At the WC level, V3In2 [R-3m] (at 2 GPa) shows a N(E) within ~0.2 eV of E$_{F}$ of 0.898 states/eV per atom. At the r²SCAN+SOC level, NbPt$_{3}$ [Pm$\bar{3}$m, No. 221] (uniaxially strained by +0.75% along [001]) shows a volume of 15.7 A^3/atom. As measured, unstrained NbPt3 (P21/m) has a volume of 15.35 Å³/atom (diffraction). At the PBEsol level, HfPo [Fm$\bar{3}$m, No. 225] shows a N(E) within ~0.2 eV of E$_{F}$ of 1.054 states/eV per atom and a relative energy E$_{rel}$ vs. the NiAs-type polymorph of 450.4 meV/atom. According to PBEsol, Pd$_{4}$NiCoSn$_{2}$ [Pmmm, No. 47] has a frequency of the lowest Γ-point optical mode (negative values denote imaginary frequencies) of 96.20 cm⁻¹. At the r²SCAN level, InScB$_{2}$N$_{4}$ [P3m1, No. 156] shows an orientationally averaged effective hole mass (harmonic average) of 0.674 m0 and a median optical transition energy of 6.768 eV. At the PET-OMAD-S (machine-learned potential) level, α-Ga2O3 [R-3c] (+2.25% shear strain between [0001] and [11-20]) shows an elastic strain energy of 1.250 meV/atom and a tangential stress of 1.807 GPa. According to HISS, W$_{3}$Au [Pm$\bar{3}$n, No. 223] (uniaxially strained by -1.6% along [111]) has a computed VBM–CBM gap of 0.00 eV. At the BEEF-vdW level, VPt2SSe5 [P3m1] (remark: doubtful: it relaxed to a cell whose proportions differ from the given one's by over 8%) shows a formation energy of -0.42 eV atom⁻¹. According to PET-OMat-S (machine-learned potential), SrBiO3 [P21/c] has a volume of 16.0 A^3/atom. Experiment gives SrBiO3 (P21/c) a volume of 15.38 Å³/atom (diffraction). At the PBEsol level, SrTiO3 [Imma] shows an effective mass of electrons of 0.58 m0. When SrTiO3 (phase not stated) is measured, the electron mass is 5.1 m_e (7.5e+19 carriers per cm³, 4.2 K, density-of-states, all ellipsoids, n-type hydrogen-reduced, magnetic susceptibility). According to WC, K$_{2}$PdHg$_{2}$Cl$_{8}$ [C2/m, No. 12] (remark: doubtful: it relaxed to a cell whose proportions differ from the given one's by over 8%) has an orientationally averaged effective hole mass (harmonic average) of 1.908 m0. At the PBEsol level, Rb$_{2}$LiAuH$_{6}$ [I4/mmm, No. 139] shows a volume of 15.3 A^3/atom. At the HSE06 level, SnTe$_{2}$ [R$\bar{3}$m, No. 166] shows a computed VBM–CBM gap of 0.00 eV. According to DD-r²SCANH, BaAl2HfO6 [R-3] has a computed VBM–CBM gap of 6.99 eV. According to PBEsol, SiO$_{2}$ [P2$_{1}$/c, No. 14] has a frequency of the lowest Γ-point optical mode (negative values denote imaginary frequencies) of 10.32 cm⁻¹, an average electronic part of the relative permittivity of 2.126 and a long-wavelength index of refraction (isotropic average) of 1.458. As measured, SiO2 (amorphous) has an electronic permittivity of 2.098 (extrapolated from visible refractive index, refractive index dispersion). As measured, SiO2 (amorphous, vitreous silica) has a refractive index of 1.45. At the PET-OMAD-S (machine-learned potential) level, orthorhombic BeSiN$_{2}$ (uniaxially strained by -1.6% along [010]) shows a volume of 8.3 A^3/atom. In experiments on unstrained BeSiN2 (Pna21), the volume is 8.36 Å³/atom (diffraction). At the vdW-DF2 level, Ti$_{3}$Cr$_{2}$C$_{2}$N$_{3}$ [I4mm, No. 107] (at a pressure of 4 GPa) (remark: doubtful) shows a volume of 9.8 A^3/atom. At the PBEsol level, Zr$_{5}$N$_{4}$ [R$\bar{3}$m, No. 166] (at a pressure of 10 GPa) shows a volume of 12.6 A^3/atom. At the LDA (VWN) level, RbKCl2F12 [R-3] shows a computed VBM–CBM gap of 3.51 eV. According to r²SCAN, Ni$_{6}$In$_{2}$Sn$_{4}$BiSb [P1, No. 1] has a N(E) within ~0.4 eV of E$_{F}$ of 0.437 states/eV per atom. According to PBEsol, U$_{3}$RuRh$_{2}$Sn$_{3}$ [P$\bar{6}$, No. 174] has a volume of 20.1 A^3/atom. According to GFN1-xTB (tight binding), MoW3S8 [Imm2] (-0.5% uniaxial strain along [100]) has an effective mass of electrons of 0.78 m0. At the PBEsol+DMFT level, MnFeGe [P6$_{3}$/mmc, No. 194] (at a pressure of 9 GPa) shows a largest long-lived d-shell local moment in the paramagnetic state of 2.453 μB and a largest instantaneous d-shell magnetic moment of 2.877 μB. At the BEEF-vdW level, Hf$_{3}$Mn$_{2}$Pd [P4/mmm, No. 123] (remark: doubtful: it includes the strain energy of another functional's geometry) shows a formation energy of -0.38 eV atom⁻¹. At the HSE06 level, Li2TlNbO4 [I-42m] shows a formation energy of -2.13 eV atom⁻¹. At the r²SCAN+rVV10 level, Hf$_{3}$Zr$_{3}$CoSb$_{2}$ [P$\bar{6}$2m, No. 189] shows a volume of 20.6 A^3/atom. According to r²SCAN, BaLaPt [P4/nmm, No. 129] has a bulk elastic modulus of 36 GPa. According to MACE-MPA-0 (machine-learned potential), Fe$_{5}$Co$_{6}$In [Immm, No. 71] has a bulk elastic modulus of 193 GPa. At the r²SCAN level, TiTa2Mo [P4/mmm] shows a formation energy of -0.06 eV atom⁻¹. According to PBEsol, Y$_{4}$CGe$_{2}$ [I4/mmm, No. 139] (remark: without LO-TO splitting) has an ω$_{max}$(Γ) of 516 cm⁻¹. According to PET-OMAD-S (machine-learned potential), Ba$_{2}$PbBr$_{3}$I$_{3}$ [P$\bar{6}$2m, No. 189] has a volume of 34.0 A^3/atom. According to PBEsol+DMFT, Sr$_{3}$Fe$_{2}$O$_{4}$Br$_{2}$ [I4/mmm, No. 139] has a largest long-lived d-shell local moment in the paramagnetic state of 3.815 μB and a largest instantaneous d-shell magnetic moment of 3.853 μB.